Simulation summary

RbNiCl₃ (P6₃/mmc), +2% uniaxial strain along [0001] | r2SCAN | magnetic moment 0.40 μ_B/atom
NbSiC₂ (P3m1), P3m1 order with 38% unlike pairs | PET-MAD-S 1.6 (machine-learned potential) | volume 12.3 Å³/atom
InGaAsSb (Pmm2) | PBEsol | volume 28.4 Å³/atom
VPt2Te6 (C2/m) | HSE06 | magnetic moment 0.22 μ_B/atom
LiCaHfNbO6 (F-43m) | PBE (remark: doubtful: it includes the strain energy of another functional's geometry) | heat of formation -2.86 eV/atom
ordered Hf₀.₇₅Zr₀.₂₅N (C2/m), -1% biaxial strain in the (010) plane | PBE | density of states within about 0.2 eV of the Fermi energy 0.317 states/eV per atom | E_strain 3.958 meV per atom | mean in-plane stress (negative in compression) -5.251 GPa
HgGa₂S₄ (P1) | HSE06 | calculated band gap 2.16 eV [measured: HgGa2S4 (I-4): band gap = 2.84 eV (300 K, same data interpreted as direct gap, unpolarized, optical measurements)]
marcasite-type OsSb₂ | PET-MAD-S 1.6 (machine-learned potential) | volume 21.8 Å³/atom [measured: volume = 21.26 Å³/atom (diffraction)]
Cd8S5Se3 (Pm), -0.5% uniaxial strain along [001] | PBE+D3(BJ) | calculated lowest direct band-gap energy E_dir 1.121 eV
ZnSnO₃ (R32), +2% biaxial strain in the (0001) plane, other dimensions held | PBEsol+D3 | calculated lowest direct band-gap energy E_dir 0.991 eV [measured: unstrained ZnSnO3 (R-3): optical gap = 3.7 eV (at an unstated temperature, by optical absorption)]
ordered Mg₀.₃₇₅Zn₀.₆₂₅O (Pm), -1% uniaxial strain along [001] | PW91 | hole effective mass mh* harmonically averaged over directions 0.763 m₀
Ta₂O₅ (Pbam) | PBE | volume 17.9 Å³/atom [measured: Ta2O5 (Pmmm): volume = 12.73 Å³/atom (diffraction)]
Mo (Im3̄m), at 6 GPa | PBE | density of states within about 0.2 eV of the Fermi energy 0.627 states/eV per atom | average vF 7.978 10⁵ m/s | Drude ħω_p (rms average over x, y and z) 8.774 eV | direction-averaged ρλ 5.898 10⁻¹⁶ Ω m² [measured: Mo (Im-3m): product of resistivity and mean free path = 6.2 10⁻¹⁶ Ω m² (film, 295 K, by Fuchs' model, Fuchs-Sondheimer fit of resistivity against thickness); Mo (Im-3m) at ambient pressure: plasma energy = 7.2 eV (295 K, Drude fit)]
TaTi₂Ni₂Si₃ (Pm) | LDA (remark: doubtful: it includes the strain energy of another functional's geometry) | heat of formation -0.45 eV/atom
Hf₂TiVO₈ (Pm) | PBEsol | volume 18.3 Å³/atom
rock-salt LaSb (Fm-3m), +1% biaxial strain in the (001) plane | PBEsol | average vF 5.943 10⁵ m/s | E_strain 3.186 meV per atom | mean in-plane stress (negative in compression) 1.450 GPa